At the PBEsol0 level, monoclinic ordered Sn$_{0.4}$Ge$_{0.6}$S$_{0.2}$Te$_{0.8}$ (Cm) shows a calculated bandgap energy of 1.30 eV.
According to r²SCAN, the (010) face of monoclinic BaFeN$_3$ (C2/m) (4.4 Å thick film) has a calculated bandgap energy of 0.00 eV.
According to r2SCAN+SOC, the (110) face of tetragonal ScTe (P4/nmm) (8.4 Å thick film) has a calculated bandgap energy of 0.00 eV.
According to HSE06, the (010) face of monoclinic VNbO$_4$ (C2/c) (10.0 Å thick film) has a calculated bandgap energy of 2.32 eV.
According to r2SCANh, tetragonal AgCd$_2$BSe$_4$ (I$\bar{4}$) has a calculated bandgap energy of 1.49 eV.
According to HSE06, the (110) surface of Ra2CaSeO6 (Fm-3m) (8.8 Å film) has a calculated bandgap energy of 2.97 eV.
At the TM level, a (010) thin film of CsRbTlBi (around 9 Å in thickness, indices relative to the ordered structure's axes) shows a calculated bandgap energy of 0.00 eV.
At the HSE06 level, the (100) face of orthorhombic Ag$_2$SiSe$_3$ (Cmc2$_1$) (6.0 Å thick film) shows a calculated bandgap energy of 2.44 eV.
According to HSE06, CsRb2Ag3As2 (R-3m) has a calculated bandgap energy of 1.97 eV.
At the mBJ level, monoclinic Sn$_2$BiSbSe$_2$S$_3$ (Cm) (remark: doubtful: so small a gap may close between the k-points) shows a calculated bandgap energy of 0.08 eV.
At the HSE06 level, the (110) face of tetragonal ordered Hf$_{0.4}$Zr$_{0.4}$Ti$_{0.2}$N (I4mm) (9.0 Å thick film) shows a calculated bandgap energy of 0.00 eV.
Experimentally, bulk Mn3Pt (cubic L1_2, Pm-3m) has a band gap of 0 eV (metallic, no gap). At the r²SCAN level, the (311) face of cubic Mn$_3$Pt (Pm$\bar{3}$m) (4.3 Å thick film) shows a calculated bandgap energy of 0.00 eV.
According to HSE06, rhombohedral Ba$_6$Sr$_8$Ni (R$\bar{3}$) has a calculated bandgap energy of 0.00 eV.
At the r²SCAN level, monoclinic Sc$_5$SiSe$_2$S$_3$ (C2/m) shows a calculated bandgap energy of 0.00 eV.
According to HSE06, the (010) face of monoclinic Ti$_2$W (P2$_1$/m) (6.7 Å thick film) has a calculated bandgap energy of 0.00 eV.
According to PBEsol, the (100) surface of UBC (Cmcm) (3.6 Å film) has a calculated bandgap energy of 0.00 eV.